Computed values

- Fe2Zr2GeSb (#122), ferromagnetic order: v2-sregTM electronic DOS in a window of about ±0.4 eV centered on the Fermi energy 0.579 states/eV per atom, near-EF spin polarization -70.38 %, largest on-site spin moment 1.584 Bohr magnetons
- WVNbTaTe8 (#8), (100) plane strained biaxially by +4.5%: optB88-vdW electronic DOS in a window of about ±0.4 eV centered on the Fermi energy 0.632 states/eV per atom, near-EF spin polarization -9.72 %, largest on-site spin moment 1.268 Bohr magnetons
- PbVO2 (#166), moments aligned ↑↑↓↓: HSE06 electronic DOS in a window of about ±0.4 eV centered on the Fermi energy 0.270 states/eV per atom, largest on-site spin moment 1.506 Bohr magnetons
- V2NiRu7Si6 (Fmm2): GGA-PBEsol electronic DOS in a window of about ±0.4 eV centered on the Fermi energy 0.568 states/eV per atom
- MnBPb (#11), up-down-up-down spin configuration: HSE12s electronic DOS in a window of about ±0.4 eV centered on the Fermi energy 0.342 states/eV per atom, largest on-site spin moment 3.661 Bohr magnetons
- CoMg3O6 (#148), cell parameters taken from Mg3IrO6: r²SCAN (remark: doubtful: the cells may be in different spin or electronic states, so their differences needn't come from the stated change) electronic DOS in a window of about ±0.4 eV centered on the Fermi energy 0.528 states/eV per atom
- Ru2MnMg (#166): MS-B86bl electronic DOS in a window of about ±0.4 eV centered on the Fermi energy 0.933 states/eV per atom, largest on-site spin moment 2.605 Bohr magnetons
- Al5Mn2Hf (#139): r²SCAN electronic DOS in a window of about ±0.4 eV centered on the Fermi energy 0.362 states/eV per atom, largest on-site spin moment 2.573 Bohr magnetons
- FeO (I4/mmm), on the lattice of FeN: GGA-PBEsol electronic DOS in a window of about ±0.4 eV centered on the Fermi energy 1.512 states/eV per atom, largest on-site spin moment 2.902 Bohr magnetons [lab value: FeO (Fm-3m): ordered moment = 4.03 μB (for Fe, for the composition Fe₀.₉₉O, at 8 K, by neutron diffraction, on a powder)]
- IrPtCo6Si4 (Pm), +0.5% biaxial strain in the (001) plane: GGA-PBEsol electronic DOS in a window of about ±0.4 eV centered on the Fermi energy 0.846 states/eV per atom, near-EF spin polarization -14.01 %, largest on-site spin moment 0.677 Bohr magnetons, E_strain 0.590 meV atom⁻¹, half-trace of the in-plane stress tensor (compression negative) 1.590 GPa
- SnV3O8 (#3): r²SCAN electronic DOS in a window of about ±0.4 eV centered on the Fermi energy 0.269 states/eV per atom, near-EF spin polarization 99.75 %, largest on-site spin moment 1.165 Bohr magnetons
- W3NbSe7Te (#156): rMGGAC electronic DOS in a window of about ±0.4 eV centered on the Fermi energy 0.245 states/eV per atom